{"compound": "Hf2ZrSnSe8", "space_group": "P2/m", "method": "vdW-DF-C09", "density of states within about 0.4 eV of the Fermi level [states/eV per atom]": 0.155}
{"compound": "Zr3Fe3SnSi5", "space_group": "Immm", "method": "PBE", "lattice constant a [Å]": 5.154, "lattice constant b [Å]": 8.040, "lattice constant c [Å]": 17.42}
{"compound": "MgI2 (magnesium iodide)", "space_group": "#166", "method": "PBEsol+D3(BJ)", "lowest optical phonon at the zone centre (negative if imaginary) [cm⁻¹]": 70.67}
{"compound": "CdPbSSe", "space_group": "#160", "system": "(0001) plane strained biaxially by +3%, remaining dimensions unchanged", "method": "PBE0", "theoretical smallest direct gap [eV]": 2.134}
{"compound": "Al10NbW", "space_group": "#148", "system": "+1% [0001] uniaxial strain", "method": "rSCAN", "density of states within about 0.4 eV of the Fermi level [states/eV per atom]": 0.203}
{"compound": "ZrSn2PtSe8", "space_group": "C2/m", "method": "PBEsol", "formation energy [eV per atom]": -0.55}
{"compound": "Al8La2Mn", "space_group": "#123", "method": "PBE", "density [g/cm³]": 4.063, "mean distance to the nearest neighbour [Å]": 2.857, "lattice constant a [Å]": 4.391, "lattice constant c [Å]": 11.63, "mean distance from the Mn site to its 8 nearest neighbours [Å]": 2.560}
{"compound": "NaTl (sodium thallide)", "space_group": "#141", "method": "PET-MAD-S 1.6 (machine-learned potential)", "remark": "doubtful", "volume [Å³ per atom]": 26.3, "lab value": "NaTl (Fd-3m): volume = 25.97 Å³/atom (diffraction)"}
{"compound": "β-sodium disulfide", "method": "BLYP", "hole mass (harmonic mean over directions) [m_e]": 1.004}
{"compound": "CoCu2", "space_group": "Fm-3m", "method": "LDA", "lowest optical phonon at the zone centre (negative if imaginary) [cm⁻¹]": 198.1}
{"compound": "GeN8Si5", "space_group": "#6", "system": "(001) in-plane biaxial strain of -0.8%", "method": "PBEsol", "energy relative to the unstrained cell [meV/atom]": 1.918, "mean in-plane stress, positive in tension [GPa]": -3.535}
{"compound": "CdSeTeZn", "space_group": "#6", "system": "(001) in-plane biaxial strain of +1%", "method": "PET-MAD-S 1.6+D3(BJ) (machine-learned potential)", "volume [Å³ per atom]": 28.3}
{"compound": "rock salt zirconium monocarbide", "system": "+3% [001] uniaxial strain", "method": "PET-MAD-S 1.6 (machine-learned potential)", "lowest optical phonon at the zone centre (negative if imaginary) [cm⁻¹]": 308.5}
{"compound": "LiGaO2 (lithium gallium oxide)", "space_group": "#123", "method": "LDA", "energy relative to the Pna21 structure [meV/atom]": 111.2}
{"compound": "Bi2O2Se (bismuth oxyselenide)", "space_group": "#139", "system": "(110) in-plane biaxial strain of +3.6%", "method": "PBEsol", "strain normal to the (110) plane [%]": -1.959}
{"compound": "CuAu-ordered AsGa2Sb", "system": "(001) plane strained biaxially by +2.4%, remaining dimensions unchanged", "method": "LDA", "theoretical band gap [eV]": 0.00, "lab value": "unstrained GaAs0.5Sb0.5 (alloy, F-43m): band gap = 0.81 eV"}
{"compound": "Au2Li", "space_group": "#164", "method": "optB88-vdW", "lowest optical phonon at the zone centre (negative if imaginary) [cm⁻¹]": 32.80}
{"compound": "GaPO4", "space_group": "C2221", "system": "+1.6% uniaxial strain along [010]", "method": "PBEsol", "energy relative to the unstrained cell [meV/atom]": 0.382, "uniaxial stress, positive in tension [GPa]": 0.521}
{"compound": "phenacite-type germanium(IV) nitride", "system": "+2.4% strain along [0001], no Poisson relaxation", "method": "PBE", "hole mass (harmonic mean over directions) [m_e]": 1.504, "energy relative to the unstrained cell [meV/atom]": 8.154, "uniaxial stress, positive in tension [GPa]": 8.573}
{"compound": "GeC (germanium carbide)", "space_group": "#156", "method": "MACE-MPA-0 (machine-learned potential)", "volume [Å³ per atom]": 12.4}
{"compound": "Ba2RuMnBi4", "space_group": "I-4m2", "system": "+1.5% biaxial strain in the (001) plane", "method": "PBE", "remark": "doubtful", "strain normal to the (001) plane [%]": -1.692}
{"compound": "Hf2N2Te", "space_group": "#164", "method": "SevenNet-0 (machine-learned potential)", "elastic constant C44 [GPa]": 56.25, "Poisson's ratio (Hill average)": 0.345, "longitudinal speed of sound in a polycrystal [km/s]": 4.530, "transverse speed of sound in a polycrystal [km/s]": 2.202, "elastic Debye temperature [K]": 290.1}
{"compound": "SrCN2 (strontium cyanamide)", "space_group": "#166", "system": "same cell size and shape as CaCN2", "method": "PBE", "static dielectric constant": 6.6}
{"compound": "Ga4S3Se", "space_group": "#156", "system": "(0001) plane strained biaxially by -2.4%, remaining dimensions unchanged", "method": "LDA", "theoretical smallest direct gap [eV]": 1.868}
{"compound": "ZrTi3O8", "space_group": "Immm", "system": "-1% biaxial strain in the (001) plane", "method": "GFN1-xTB (tight binding)", "volume [Å³ per atom]": 9.6}
{"compound": "Al3Ga2P5", "space_group": "#119", "system": "P = 6 GPa", "method": "PBE", "hole mass (harmonic mean over directions) [m_e]": 0.311}
{"compound": "Eu2SeTe", "space_group": "#123", "method": "MACE-MPA-0 (machine-learned potential)", "bulk modulus [GPa]": 41}
{"compound": "Ti2WMoTe8", "space_group": "P-6m2", "system": "+0.8% uniaxial strain along [1-100]", "method": "rev-vdW-DF2", "lattice constant a [Å]": 3.657, "lattice constant c [Å]": 27.54, "density [g/cm³]": 7.306, "mean distance to the nearest neighbour [Å]": 2.763, "shortest distance from Ti to its first shell of neighbours [Å]": 2.769, "longest distance from Ti to its first shell of neighbours [Å]": 2.770}
{"compound": "orthorhombic BaBr2", "space_group": "Pnma", "system": "at 4 GPa", "method": "PBEsol", "lowest optical phonon at the zone centre (negative if imaginary) [cm⁻¹]": 43.54, "mean electronic relative permittivity": 4.170, "long-wavelength refractive index (mean over directions)": 2.042, "lab value": "BaBr2 (orthorhombic, Pnma) at ambient pressure: refractive index = 1.75 (at 589 nm)"}
{"compound": "AgGd2Ge3", "space_group": "#69", "method": "PBE+U", "largest spin moment on one atom [μB]": 6.940}
{"compound": "Fe (iron)", "space_group": "#139", "system": "+1.6% strain along [100], no Poisson relaxation", "method": "PBE", "magnetic moment [μB per atom]": 0.00, "lab value": "Fe (bct, I4/mmm): saturation moment per atom = 2.2 μB (40 K, 0.8 nm film on MgO(001), Au capped, polarised neutron reflection)"}
{"compound": "O6Sr2TiZr", "space_group": "#99", "method": "PBE", "density [g/cm³]": 5.016, "mean distance to the nearest neighbour [Å]": 2.094, "lattice constant a [Å]": 5.696, "lattice constant c [Å]": 4.187, "mean distance from the Sr site to its 12 nearest neighbours [Å]": 2.896}